Simulation summary

At the PBE level, Cs2Sn4Cl5Br5 [Cm] (-2.4% uniaxial strain along [100]) shows a volume of 35.4 Å³ per atom.

According to MACE-MPA-0 (machine-learned potential), Mo4FeCoB4 [P4/m] (+1% biaxial strain in the (110) plane) has a volume of 10.4 Å³ per atom.

At the r²SCAN level, CuIn2SnO6 [P-6m2] shows a volume of 12.6 Å³ per atom.

According to PBE+U, BaCrFeO4 [Cm] has a volume of 16.1 Å³ per atom.

According to PET-MAD-S 1.6 (machine-learned potential), Ba2PtAuAs2 [P-6m2] (-0.75% biaxial strain in the (11-20) plane) has a volume of 26.4 Å³ per atom.

At the SCAN level, W2V2Ge3Si5 [Pm] shows a volume of 13.5 Å³ per atom.

At the MACE-MPA-0 (machine-learned potential) level, Ti4NbN5 [R-3m] shows a volume of 9.8 Å³ per atom.

At the r²SCAN level, C54 TiSi2 [Fddd] (at 6 GPa) shows a volume of 13.4 Å³ per atom. In experiments on TiSi2 (Fddd) at ambient pressure, the volume is 14.14 Å³/atom (diffraction).

According to AM05, Sn3SSeTe [P3m1] has a volume of 27.0 Å³ per atom.

According to r²SCAN, VNbO4 [P21] has a volume of 11.0 Å³ per atom.

At the PBEsol level, Ag2AlGaTe4 [I-4] shows a volume of 30.1 Å³ per atom.

At the PBEsol level, MgY2GeO6 [P4/mmm] shows a volume of 10.7 Å³ per atom.

According to SevenNet-0+D3(BJ) (machine-learned potential), magnesium niobate [P2/c] has a volume of 11.7 Å³ per atom. When MgNb2O6 (Pbcn) is measured, the volume is 11.31 Å³/atom (diffraction).

According to PET-MAD-S 1.6 (machine-learned potential), Ta2W3VC6 [Cm] (under biaxial strain of -3% in the (010) plane) has a volume of 10.1 Å³ per atom.

At the LAK level, RbSnClI2 [P4/mmm] (at 4 GPa) shows a volume of 37.8 Å³ per atom.

At the PBE+D3(BJ) level, InSbSeTe2 [R3m] shows a volume of 29.0 Å³ per atom.

At the PET-OMAD-S (machine-learned potential) level, GeSiO4 [P21/c] shows a volume of 8.6 Å³ per atom.

At the PET-OMAD-S (machine-learned potential) level, WMoO6 [Imma] (P = 3 GPa) shows a volume of 13.7 Å³ per atom.

According to SevenNet-0 (machine-learned potential), NaCl-type lithium bromide (P = 1 GPa) has a volume of 20.2 Å³ per atom. In the lab, LiBr (Fm-3m) at ambient pressure shows a volume of 20.81 Å³/atom (diffraction).

According to PET-OMat-S (machine-learned potential), rock-salt barium selenide [Fm-3m] (+1.2% uniaxial deformation along [111]) has a volume of 37.6 Å³ per atom. When unstrained BaSe (Fm-3m) is measured, the volume is 35.94 Å³/atom (diffraction).

According to PBE, Dy3Co2Ge3 [Cmcm] has a volume of 19.1 Å³ per atom.

According to Stillinger-Weber (force field), CdZnSeTe [P3m1] (under biaxial strain of -1% in the (0001) plane) has a volume of 27.5 Å³ per atom.

According to GFN1-xTB (tight binding), W2Mo2Se7Te [P3m1] (+2% biaxial strain in the (0001) plane) has a volume of 19.8 Å³ per atom.

At the PBE level, monoclinic barium bismuthate [C2/m] (under biaxial strain of +2% in the (100) plane) shows a volume of 17.5 Å³ per atom. As measured, unstrained BaBiO3 (C2/m) has a volume of 16.51 Å³/atom (diffraction).